| Formula | Symmetry | System | Method | Remark | Result | measured |
|---|---|---|---|---|---|---|
| BaCa2O9Ti3 | Cmmm | 1.5 GPa | r2SCAN meta-GGA | - | unit cell dimension a 5.523 Å; length of lattice vector b 16.50 Å; cell length c 3.893 Å; mass per unit volume 4.730 g/cm^3; mean distance to the closest neighbouring atom 2.088 Å; shortest bond length from O to its first coordination sphere 1.919 Å | - |
| Mg3Al | P63/mmc | - | r2SCAN meta-GGA | - | enthalpy of formation 0.01 eV per atom | - |
| H6LaNd | R-3m | biaxial ε_∥ = +0.75%, (0001) plane | PET-OMat-S (machine-learned potential) | - | strain energy per atom 0.746 meV per atom; direction-averaged in-plane stress σ_ip (positive for tension) 1.498 GPa | - |
| HfMoNi | Imma | - | SevenNet-0 (machine-learned potential) | - | Hill shear modulus 39.45 GPa; Young's modulus (Voigt–Reuss–Hill average) 110.1 GPa | - |
| LaLiO8W2 | I-4 | - | DFT (PBE) | - | conduction-band effective mass 1.89 m0 | - |
| ordered Sn0.75Si0.25C | P-43m | +1.6% biaxial strain parallel to (001), zero out-of-plane strain | DFT-LDA | - | conduction-band effective mass 0.44 m0 | - |
| CoCu3MnPd3 | P-4m2 | - | DFT (PBEsol) | - | electronic density of states near the Fermi level (within about 0.2 eV) 1.136 states/eV per atom; spin polarisation of the electronic states near the Fermi level -72.79 %; maximum local spin moment 3.794 Bohr magnetons | - |
| AgAu3Be3Mn | R3 | - | PET-OMat-S (machine-learned potential) | - | atomic volume 14.0 Å3/atom | - |
| ordered Ba0.5Ca0.5MnO3 | P-6m2 | - | DFT (PBE) | doubtful: the gap is so narrow that the bands may be inverted | conduction-band effective mass 0.80 m0 | - |
| VW3 | Cmmm | - | PET-OMat-S (machine-learned potential) | - | Hill shear modulus 110.4 GPa; Young's modulus (Voigt–Reuss–Hill average) 290.9 GPa; Voigt-Reuss-Hill Poisson ratio ν_VRH 0.317; isotropic aggregate V_P 5.058 km s⁻¹; transverse elastic wave velocity in the polycrystal 2.618 km s⁻¹; Debye temperature derived from elastic moduli 349.8 K | - |
| CoFe2Ni5 | P4/mmm | - | PET-OMat-S (machine-learned potential) | - | lowest optical-branch frequency at the BZ center (negative for an imaginary mode) 138.6 1/cm | - |
| ScMn2AlC | P4/mmm | spins alternating (100) planes | DFT-LDA | - | electronic density of states near the Fermi level (within about 0.4 eV) 1.024 states/eV per atom; maximum local spin moment 0.181 Bohr magnetons | - |
| Cd3S2Se | P3m1 | - | GW (G0W0@PBE) | - | calculated E_gap 1.50 eV | - |
| alpha-MnS | - | +2.4% biaxial strain parallel to (001), zero out-of-plane strain | DFT (PBE) | not the ground state | mean distance to the closest neighbouring atom 2.551 Å; shortest bond length from Mn to its first coordination sphere 2.551 Å; maximum first-shell Mn–neighbour separation r_max 2.613 Å | - |
| Hf2Ni3Si4 | Cmce | +3% biaxial strain in the (001) plane, other dimensions held | PET-MAD-S 1.6 (machine-learned potential) | - | strain energy per atom 26.69 meV per atom; direction-averaged in-plane stress σ_ip (positive for tension) 9.944 GPa | - |
| TaGeSi | I4mm | - | RPBE | - | atomic volume 15.9 Å3/atom | - |
| HNa | Fm-3m | biaxial ε_∥ = -1%, (001) plane | DFT-LDA | - | strain energy per atom 0.560 meV per atom; direction-averaged in-plane stress σ_ip (positive for tension) -0.652 GPa | - |
| C5HfSi4 | P3m1 | - | DFT (PBEsol) | - | conduction-band effective mass 0.66 m0 | - |
| GeO4Zr | Pmmm | - | rigid-ion Morse (force field) | - | lowest optical-branch frequency at the BZ center (negative for an imaginary mode) -97.05 1/cm | - |
| Heusler MnPd2Ge | Fm-3m | +3% biaxial strain in the (001) plane | WC | - | net spin moment 0.99 Bohr magnetons per atom | unstrained MnPd2Ge (L2_1, Fm-3m): saturation moment per atom = 0.8 μB (additional phase present) |
| BaHf2O6Pb | P4/mmm | - | TPSS | doubtful | hole effective mass (harmonic mean over directions) 1.520 m0 | - |
| ScInO3 | R-3 | +1% biaxial strain in the (0001) plane | DFT (PBEsol) | - | static k value 14.2 | - |
| GeHf3O8 | R-3 | - | HSEsol | - | calculated E_gap 5.15 eV | - |
| GaAlN2 | P3m1 | - | r2SCAN meta-GGA | - | average electronic part of the relative permittivity 4.849; directionally averaged long-wavelength refractive index 2.202; birefringence n_∥ − n_⊥ relative to the optic axis 0.032 | Al0.5Ga0.5N (alloy, P63mc): electronic permittivity = 4.4 (film, in the basal plane, infrared ellipsometry) |
| ordered Sn0.25Ge0.75 | R3m | +2% [0001] uniaxial strain | r²SCAN+D3(BJ) | - | calculated E_gap 0.00 eV | - |
| Si2TiV | Cmmm | - | DFT (PBE) | - | electronic density of states near the Fermi level (within about 0.2 eV) 0.652 states/eV per atom | - |
| AgCo2Ni | I4/mmm | - | PET-OMat-S (machine-learned potential) | - | atomic volume 12.6 Å3/atom | - |
| Ba2BiTaS6 | R-3 | - | PET-OMat-S (machine-learned potential) | without LO-TO splitting | highest Γ-point phonon frequency 391 1/cm | - |
| cubic O3SrTi | - | - | PBE+U | - | calculated E_gap 2.18 eV | band gap = 3.2 eV (298 K) |
| InGa3Al2N6 | Cm | +1% uniaxial strain along [010] | r2SCAN meta-GGA | - | maximum first-shell In–neighbour separation r_max 2.131 Å; ⟨ε_⊥⟩ -0.248 % | - |
| HfTi4Al2N7 | R3m | - | DFT (PBEsol) | - | calculated E_gap 0.00 eV | - |
| ordered Al0.5InGa0.5O3 | R3 | constrained to the ScIn2GaO6 lattice | DFT (PBE) | without LO-TO splitting | highest Γ-point phonon frequency 563 1/cm | - |